compound & symmetry & system & method & remark & result & experiment \\
\hline
Fe2Pt3Ni3 & P4mm & - & EAM (force field) & - & K$_{0}$ 187 GPa & - \\
AlNbC$_{2}$ & P3m1 & - & PBEsol & - & formation energy 0.1 eV/atom & - \\
silver gallate (AgGaO$_{2}$) & R3m & - & rev-vdW-DF2 & doubtful & DOS within ~0.2 eV of E$_{F}$ 0.192 states/eV per atom & - \\
ordered Mg$_{0.25}$Zn$_{0.75}$S$_{0.75}$Te$_{0.25}$ & P3m1 & - & MACE-MPA-0 (machine-learned potential) & - & frequency of the lowest Γ-point optical mode (negative values denote imaginary frequencies) 38.15 cm⁻¹ & - \\
Rb2Mg2SbBi & P4mm & +1% uniaxial strain along [001] & HSE06@PBE & - & calculated band gap E$_{g}$ 1.2 eV & - \\
HfTaS2Se2 & Pm & +1.5% biaxial strain in the (100) plane & PBE+D3(BJ) & - & DOS within ~0.2 eV of E$_{F}$ 0.367 states/eV per atom; strain energy E$_{s}$ 4.883 meV atom⁻¹; average in-plane stress (tensile positive) 2.450 GPa & - \\
BiSbS$_{3}$ & - & freestanding sheet & PBE & - & frequency of the lowest Γ-point optical mode (negative values denote imaginary frequencies) 46.69 cm⁻¹ & - \\
Y2HfNbO7 & Cm & - & PBE & - & cell volume per atom 14 Å3/atom & - \\
Y3TaO7 & Cmcm & on the lattice of Sc3TaO7 & PBEsol & - & electron band mass 1.06 m₀ & - \\
ordered In$_{0.75}$Ga$_{0.25}$Se$_{0.75}$S$_{0.25}$ & - & freestanding sheet, biaxial in-plane strain ε = +1.5% & HSE06@PBE & - & calculated min. direct gap 2.288 eV & - \\
1T-hafnium(IV) selenide & - & +3% equibiaxial strain in (0001) & CHGNet 0.3.0+D3(BJ) (machine-learned potential) & - & strain energy E$_{s}$ 8.639 meV atom⁻¹; average in-plane stress (tensile positive) 1.805 GPa & - \\
MgZn$_{2}$O$_{3}$ & Imm2 & at a pressure of 5 GPa & rigid-ion Morse (force field) & - & cell volume per atom 11 Å3/atom & - \\
In3Al3As3Bi2Sb & Cm & - & MACE-MPA-0 (machine-learned potential) & without LO-TO splitting & highest phonon wavenumber at q = 0 (without LO–TO splitting) 270 cm⁻¹ & - \\
Ge$_{5}$C$_{7}$ & Cm & -2.25% equibiaxial strain in (010) & PET-OMAD-S (machine-learned potential) & - & cell volume per atom 12 Å3/atom & - \\
Ca$_{3}$BiPAs$_{2}$ & P$\bar{6}$m2 & - & PBEsol & - & mass density 3.453 g/cm3; average nearest-neighbor distance 2.745 Å; a 4.910 Å; c-axis lattice parameter 11.75 Å; average distance from the Ca site to its first coordination shell 2.811 Å & - \\
InAl$_{3}$NAs$_{3}$ & Cm & (001)-plane biaxial strain: +3%, cell clamped out of plane & HSE06@PBE & - & calculated min. direct gap 0.876 eV & - \\
γ-germanium monotelluride & Pnma & - & rev-vdW-DF2 & - & mass density 6.151 g/cm3; average nearest-neighbor distance 2.907 Å; a 11.99 Å; b-axis lattice constant 4.227 Å; c-axis lattice parameter 4.264 Å; smallest separation between any germanium atom and another atom 2.907 Å & GeTe (R3m): density 6.19 g/cm³ (298 K) \\
Ru$_{2}$NiCu$_{2}$ & Immm & - & SevenNet-0 (machine-learned potential) & doubtful: it relaxed to a cell whose proportions differ from the given one's by over 8% & cell volume per atom 13 Å3/atom & - \\
Ta$_{2}$NbAl$_{6}$ & C222 & - & PBEsol & - & DOS within ~0.2 eV of E$_{F}$ 0.721 states/eV per atom & - \\
CuTaS$_{3}$ & Pnma & -1% equibiaxial strain in (001) & PBEsol & doubtful: the gap is so narrow that the bands may be inverted & electron band mass 0.70 m₀ & - \\
ordered Pb$_{3}$SnSe$_{1.5}$Te$_{2.5}$ & Amm2 & -0.5% equibiaxial strain in (001) & GFN1-xTB (tight binding) & - & cell volume per atom 27 Å3/atom & - \\
Rb$_{2}$Na$_{2}$PBr & P4mm & - & LDA & - & formation energy -0.9 eV/atom & - \\
ordered Cd$_{0.5}$Zn$_{0.5}$Sn$_{0.5}$Ge$_{0.5}$O$_{3}$ & R3 & - & SevenNet-l3i5 (machine-learned potential) & without LO-TO splitting & highest phonon wavenumber at q = 0 (without LO–TO splitting) 612 cm⁻¹ & - \\
ordered GeS$_{0.25}$Se$_{0.75}$ & Pm & -0.5% axial strain in the [010] direction & rev-vdW-DF2 & - & strain energy E$_{s}$ 0.087 meV atom⁻¹; σ$_{uniaxial}$ (tensile > 0) -0.264 GPa & - \\
Zn$_{3}$S$_{2}$Te & P3m1 & -2% equibiaxial strain in (0001) & Stillinger-Weber (force field) & - & strain energy E$_{s}$ 12.83 meV atom⁻¹; average in-plane stress (tensile positive) -4.563 GPa & - \\
InGaBAs$_{3}$ & P3m1 & keeping the InGaBP$_{3}$ lattice & PBEsol & - & DOS within ~0.2 eV of E$_{F}$ 0.116 states/eV per atom & - \\
tantalum(V) oxide (Ta$_{2}$O$_{5}$) & Cmmm & - & PBE & without LO-TO splitting & highest phonon wavenumber at q = 0 (without LO–TO splitting) 833 cm⁻¹ & - \\
ordered MgS$_{0.5}$Te$_{0.5}$ & P6$_{3}$mc & - & HSE06 & - & calculated band gap E$_{g}$ 2.4 eV & - \\
Sn$_{3}$C$_{3}$Si$_{2}$ & P3m1 & - & PBEsol & - & calculated band gap E$_{g}$ 0.0 eV & - \\
ordered Sr$_{0.5}$Ca$_{0.5}$ZrO$_{3}$ & P4/mmm & - & rigid-ion Morse (force field) & - & C44 65.51 GPa & - \\
NaI & Fm-3m & - & MACE-MPA-0 (machine-learned potential) & without LO-TO splitting & highest phonon wavenumber at q = 0 (without LO–TO splitting) 99 cm⁻¹ & NaI (Fm-3m): highest zone-centre phonon 115 cm⁻¹ (film, far-infrared transmission) \\
Li2Mn3GaO8 & R-3m & +1.5% shear strain between [11-20] and [0001] & PBEsol & - & net magnetization 0.6 μ_B/atom & - \\